Calculated properties

| Crystal | Symmetry | Theory | Volume [Å3/atom] | experimental value |
|---|---|---|---|---|
| orthorhombic ammonium bromide | Imm2 | PET-MAD-S 1.6 (machine-learned potential) | 13.7 | NH4Br (P-43m): volume 10.67 Å³/atom (diffraction) |